First-principles data

[PBEsol] Cu2MnGa in Fm-3m, spins up-up-down-down: largest local magnetic moment (spin contribution) = 3.422 μB, energy relative to the ferromagnetically initialized state = 104.4 meV per Mn atom, near-Fermi-level density of states (DOS, window half-width ≈ 0.4 eV) = 0.442 states/eV per atom
[PBEsol] monoclinic Cu2MnSiS3Se in #8: largest local magnetic moment (spin contribution) = 4.112 μB
[LDA] LiTiCoSn in F-43m, on the lattice of LiTiRhSn: largest local magnetic moment (spin contribution) = 0.000 μB, Voigt-Reuss-Hill Poisson ratio ν_VRH = 0.250, longitudinal wave speed c_L in a polycrystal = 4.979 km/s, polycrystalline transverse sound velocity = 2.876 km/s, θ_D from elastic constants = 388.2 K
[PBEsol] orthorhombic Cr3Ir13 in #38 (remark: doubtful: two programs disagree under PBEsol): largest local magnetic moment (spin contribution) = 1.042 μB
[PBEsol] tetragonal TiTa4Fe5 in #123, biaxially strained by +1.2% in the (001) plane: largest local magnetic moment (spin contribution) = 1.140 μB, avg. in-plane stress (+ = tension) = 3.900 GPa
[LDA+U] BaSrCo4O8 in P-3: largest local magnetic moment (spin contribution) = 2.502 μB
[PBEsol] DyCu2Ga2 in I4/mmm: largest local magnetic moment (spin contribution) = 4.668 μB
[optB86b-vdW] Mn2PbAl in P4/mmm (remark: doubtful: the cells may differ in a second way, such as a distortion that only some of them made, so their differences needn't come from the stated change): largest local magnetic moment (spin contribution) = 2.940 μB
[PBE] tetragonal Cr3Ru5B2 in #127: largest local magnetic moment (spin contribution) = 2.190 μB
[HISS] CuV2O6 in P-1, -2% uniaxial strain along [001]: largest local magnetic moment (spin contribution) = 0.798 μB [observed: unstrained CuV2O6 (triclinic, P-1): ordered moment = 0.7 μB (for Cu, 0 K, powder neutron diffraction with NMR extrapolation)]
[GAM] K2NiPbO4 in P2/m, spins ferromagnetic: largest local magnetic moment (spin contribution) = 1.503 μB
[HSE06] KTmSe2 in R-3m: largest local magnetic moment (spin contribution) = 1.956 μB